First-principles data

[HSE12] HfO2 [P42/nmc], +0.8% uniaxial strain along [110]: calculated direct band gap = 6.900 eV [lab value: unstrained HfO2 (monoclinic, P21/c): smallest direct gap 5.61 eV (powder, 300 K, diffuse reflectance)]
[r2SCAN meta-GGA] monoclinic Hg2Sn2S3Te [Cm, No. 8]: calculated direct band gap = 0.724 eV
[DD-r2SCANH] triclinic C4H8N2O2Se [P-1, No. 2], +0.5% biaxial strain in the (010) plane: calculated direct band gap = 5.024 eV
[vdW-DF3-opt1] monoclinic Zn4HfGeO8 [C2/m, No. 12]: calculated direct band gap = 1.773 eV
[DFT (PBEsol)] triclinic Sr4As2ClBr [P-1, No. 2], at 3 GPa: calculated direct band gap = 0.223 eV
[B3LYP] monoclinic InAl2GaAs2P2 [Cm, No. 8]: calculated direct band gap = 2.037 eV, median of the optical transition energies = 5.507 eV
[r2SCAN meta-GGA] monoclinic CdGa4S7 [C2/c, No. 15]: calculated direct band gap = 1.451 eV
[DD-PBE0] orthorhombic HfTi2GeO8 [Cmmm, No. 65], on the lattice of HfSn2GeO8: calculated direct band gap = 3.064 eV
[DD-r2SCANH] rhombohedral BaCaBiBr [R-3m, No. 166], on the lattice of BaCaSbBr: calculated direct band gap = 3.062 eV
[HSE06 hybrid DFT] hexagonal SrTa4O11 [P6322, No. 182], at 12 GPa: calculated direct band gap = 5.474 eV
[HSE06+D3(BJ)] SnSeS [P3m1]: calculated direct band gap = 1.680 eV
[TASK] orthorhombic Ga2Al3N5 [Imm2, No. 44], +6.75% shear strain between [001] and [100]: calculated direct band gap = 4.147 eV [lab value: Ga2Al3N5 (alloy, P63mc): band gap 5.0 eV (film, 10 K, band-edge photoluminescence peak)]
[SG4] C4H12F4O2Te2Ge2 [P-1], at 4.5 GPa: calculated direct band gap = 3.179 eV
[DD-r2SCANH] tetragonal Ag3CuS2 [I41/a, No. 88], -0.8% biaxial strain in the (001) plane: calculated direct band gap = 1.875 eV, median of the optical transition energies = 4.830 eV [lab value: unstrained Ag3CuS2 (tetragonal, I41/amd): band gap 1.05 eV (298 K, direct, approximate value)]
[HSE06 hybrid DFT] 36H-silicon carbide, -0.75% biaxial strain in the (0001) plane: calculated direct band gap = 3.936 eV, energy relative to the unstrained structure = 2.316 meV atom⁻¹, average in-plane stress (tensile positive) = -4.881 GPa [lab value: unstrained SiC (cubic, F-43m): smallest direct gap 6.0 eV (300 K)]
[HSE06 hybrid DFT] rhombohedral Al6Sn5 [R-3c, No. 167]: calculated direct band gap = 0.557 eV, harmonic mean of the directional hole effective masses = 0.098 m_e
[HSE06 hybrid DFT] orthorhombic lead scandium tantalate [Pmm2, No. 25]: calculated direct band gap = 3.839 eV
[MGGAC] cubic potassium hexabromotellurate [Fm-3m, No. 225]: calculated direct band gap = 2.768 eV
[evGW0@r2SCAN] orthorhombic HAlS2 [Pmn21, No. 31]: calculated direct band gap = 3.534 eV, median of the optical transition energies = 8.998 eV
[r2SCANh] triclinic CsS3 [P-1, No. 2]: calculated direct band gap = 2.603 eV
[HSE12] orthorhombic copper zinc silicon selenide [Pmn21, No. 31]: calculated direct band gap = 2.078 eV, median of the optical transition energies = 6.521 eV [lab value: smallest direct gap 2.35 eV (wurtz-stannite, 300 K)]
[HSE06 hybrid DFT] La2Sn2O7 [Fd-3m], +3% uniaxial strain along [110]: calculated direct band gap = 4.261 eV, energy relative to the unstrained structure = 8.190 meV atom⁻¹, uniaxial normal stress (compression negative) = 6.337 GPa [lab value: unstrained La2Sn2O7 (pyrochlore, Fd-3m): band gap 4.5 eV]
[rVV10] CH6F6N3As [R-3m], at 1.5 GPa (remark: doubtful: two programs disagree under rVV10): calculated direct band gap = 2.320 eV
[HSE06 hybrid DFT] double perovskite NaLa2TaO6, -1.5% biaxial strain in the (001) plane: calculated direct band gap = 5.903 eV, energy relative to the unstrained structure = 4.345 meV atom⁻¹, average in-plane stress (tensile positive) = -3.069 GPa